DFT results

MoFeIr2 [P4/mmm], [001] axis strained uniaxially by +1.2% | optB86b-vdW | volume: 13.6 Å³ per atom
Pb7S5Se2 [R-3m] | DFT-r2SCAN | volume: 27.4 Å³ per atom
ZrHfSiGe [Pmmm] | MACE-MPA-0 (machine-learned potential) | volume: 18.7 Å³ per atom
In2AlN3 [Cm] | DFT-PBEsol | volume: 13.7 Å³ per atom
GaSeBr7 [Pc], [100] axis strained uniaxially by +1% | SevenNet-l3i5+D3(BJ) (machine-learned potential) | volume: 33.8 Å³ per atom; vs observed: unstrained GaSeBr7 (Pc): volume = 33.69 Å³/atom (208 K, diffraction)
hcp Co [P63/mmc], FM configuration | DFT-r2SCAN | volume: 10.7 Å³ per atom; vs observed: Co (P63/mmc): volume = 11.07 Å³/atom (diffraction)
TaMo2 [Fd-3m] | MS-B86bl | volume: 16.9 Å³ per atom
Sr2LiAuIn4 [Amm2] | MACE-MPA-0 (machine-learned potential) | volume: 26.5 Å³ per atom
Ni2Mo3O8 [P63mc], [0001] axis strained uniaxially by +2% | DFT-PBEsol (remark: doubtful: a label or description may not fit the structure that was computed) | volume: 11.1 Å³ per atom
LiNbFeSn [F-43m], ε_biax = -0.5% in the (001) plane | DFT-HSE06 | volume: 13.9 Å³ per atom
RuSe2 [P-3m1] | r2SCAN+D3(BJ) | volume: 19.3 Å³ per atom; vs observed: RuSe2 (Pa-3): volume = 17.42 Å³/atom (diffraction)
Rb2Na3Br5 [C2/m] | PET-OMat-S+D3(BJ) (machine-learned potential) | volume: 32.0 Å³ per atom
AlGa [R-3m], ε_biax = -1.5% in the (0001) plane | DFT-r2SCAN (remark: doubtful: the k-mesh, or the interpolation on it, may be too coarse) | volume: 16.2 Å³ per atom
C2H6Se2 [P212121] | rVV10 | volume: 12.2 Å³ per atom
Zr3Pt2NiSi3 [P3m1] | PET-OMat-S (machine-learned potential) | volume: 18.2 Å³ per atom
ZrBi2Sb [Cmc21] | DFT-HSE06 | volume: 26.5 Å³ per atom
CdZn3SeTe3 [Amm2] | DFT-PBEsol | volume: 28.0 Å³ per atom
CO2 [P42/mnm] | r2SCAN+D3(BJ) (remark: doubtful: two programs disagree under rVV10) | volume: 14.0 Å³ per atom; vs observed: CO2 (Pa-3): volume = 14.82 Å³/atom (150 K, diffraction)
TaWIrNi5 [Amm2] | DFT-r2SCAN | volume: 12.4 Å³ per atom
Mg2V2O7 [P-1] | DFT-HSE06 | volume: 12.2 Å³ per atom; vs observed: volume = 12.13 Å³/atom (diffraction)
Cd2Zn3Ga3 [R32], ε_biax = +3% in the (0001) plane | DFT-r2SCAN | volume: 17.9 Å³ per atom
Gd3Co6Ga2 [Im-3m] | PBE+U | volume: 16.2 Å³ per atom
PbZn7S7Se [P3m1] | DFT-PBEsol | volume: 20.9 Å³ per atom
In4Sn4Bi3Sb [P-43m], external pressure of 1.5 GPa | DFT-PBEsol | volume: 31.1 Å³ per atom